{"compound": "Ta2Ru5Rh", "space_group": "Amm2", "method": "HSEsol", "theoretical E_gap [eV]": 0.00}
{"compound": "Pd4Cu", "space_group": "I4/mmm", "method": "hybrid DFT (HSE06)", "theoretical E_gap [eV]": 0.00}
{"compound": "Sn2SSe", "space_group": "Pmc21", "system": "sheet, 4 layers", "method": "r2SCAN+rVV10", "theoretical E_gap [eV]": 0.81}
{"compound": "MoHf4Ge3", "space_group": "I4/mcm", "method": "DFT (r2SCAN)", "theoretical E_gap [eV]": 0.00}
{"compound": "ordered LiTe0.5S1.5", "space_group": "P2_1/c", "system": "(001) face, slab thickness = 7.7 Å", "experiment": "bulk LiTe0.5S1.5 (P21/c): optical gap 1.95 eV (at an unstated temperature, from the optical absorption spectrum)", "method": "DFT (r2SCAN)", "theoretical E_gap [eV]": 1.45}
{"compound": "AgAlO2", "space_group": "P63/mmc", "system": "(10-10) surface, 12.5 Å film", "experiment": "bulk AgAlO2 (Pna21): band gap 2.95 eV (powder)", "method": "r2SCAN+SOC", "theoretical E_gap [eV]": 1.55}
{"compound": "Zn2Rh2Y", "space_group": "P4/mbm", "system": "(100) face, slab thickness = 7.2 Å", "method": "hybrid DFT (HSE06)", "theoretical E_gap [eV]": 0.00}
{"compound": "RhNbZr2", "space_group": "P4/mmm", "method": "r2SCAN+SOC", "theoretical E_gap [eV]": 0.00}
{"compound": "Al6Ni5Pt", "space_group": "Cmmm", "system": "(010) face, slab thickness = 18.5 Å", "method": "HISS", "theoretical E_gap [eV]": 0.00}
{"compound": "L12 FeNi3", "system": "(311) face, slab thickness = 4.2 Å", "method": "PBEsol+DMFT", "theoretical E_gap [eV]": 0.00}
{"compound": "KSnF3", "space_group": "R-3", "system": "(10-11) surface, 5.3 Å film", "method": "DFT (LDA)", "theoretical E_gap [eV]": 3.85}
{"compound": "CoNaF3", "space_group": "Pnma", "method": "HSEsol", "remark": "not the ground state", "theoretical E_gap [eV]": 4.48}
{"compound": "ordered LaAs0.5Sb0.5", "space_group": "P6_3/mmc", "method": "hybrid DFT (HSE06)", "theoretical E_gap [eV]": 0.00}
{"compound": "MgCaSb2", "space_group": "Pmmn", "system": "(100) face, slab thickness = 10.9 Å", "method": "r2SCAN+D3(BJ)", "theoretical E_gap [eV]": 0.00}
{"compound": "Ta2La3N6", "space_group": "I4/mmm", "system": "(101) face, slab thickness = 4.0 Å", "method": "optB88-vdW", "theoretical E_gap [eV]": 0.00}
{"compound": "ScHfCoZn", "space_group": "P4mm", "method": "r2SCAN+rVV10", "theoretical E_gap [eV]": 0.00}
{"compound": "ordered Ba0.5Ca0.5As", "space_group": "P-6m2", "system": "(11-20) face, slab thickness = 9.4 Å", "method": "DFT (LDA)", "theoretical E_gap [eV]": 0.00}
{"compound": "Rb2TeO2F4", "system": "thin film exposing the (110) face, ~10 Å thick ({10-10} of the parent hexagonal lattice)", "method": "hybrid DFT (HSE06)", "theoretical E_gap [eV]": 5.02}
{"compound": "FeMn2Ge", "space_group": "F-43m", "system": "(110) face, slab thickness = 4.0 Å", "method": "hybrid DFT (HSE06)", "theoretical E_gap [eV]": 0.00}
{"compound": "Al2Mo2Ti", "system": "thin film exposing the (100) face, thickness ≈ 10 Å, indices referred to the ordered cell, Pt substituted for the outermost Al", "method": "hybrid DFT (HSE06)", "theoretical E_gap [eV]": 0.00}
{"compound": "HfCrS2Te2", "space_group": "P2/m", "system": "sheet, 2 layers", "method": "hybrid DFT (HSE06)", "theoretical E_gap [eV]": 0.00}
{"compound": "Ge9C", "space_group": "R3m", "system": "(11-20) face, slab thickness = 7.8 Å", "method": "hybrid DFT (HSE06)", "theoretical E_gap [eV]": 0.22}
{"compound": "Li2ZrO3 (lithium zirconium oxide)", "space_group": "Cmmm", "system": "(100) face, slab thickness = 10.5 Å", "experiment": "bulk Li2ZrO3 (C2/c): smallest direct gap 5.5 eV (powder, UV-vis diffuse reflectance)", "method": "hybrid DFT (HSE06)", "theoretical E_gap [eV]": 4.25}
{"compound": "MoZrHf", "system": "thin film exposing the (100) face, ~8 Å thick", "method": "hybrid DFT (HSE06)", "theoretical E_gap [eV]": 0.00}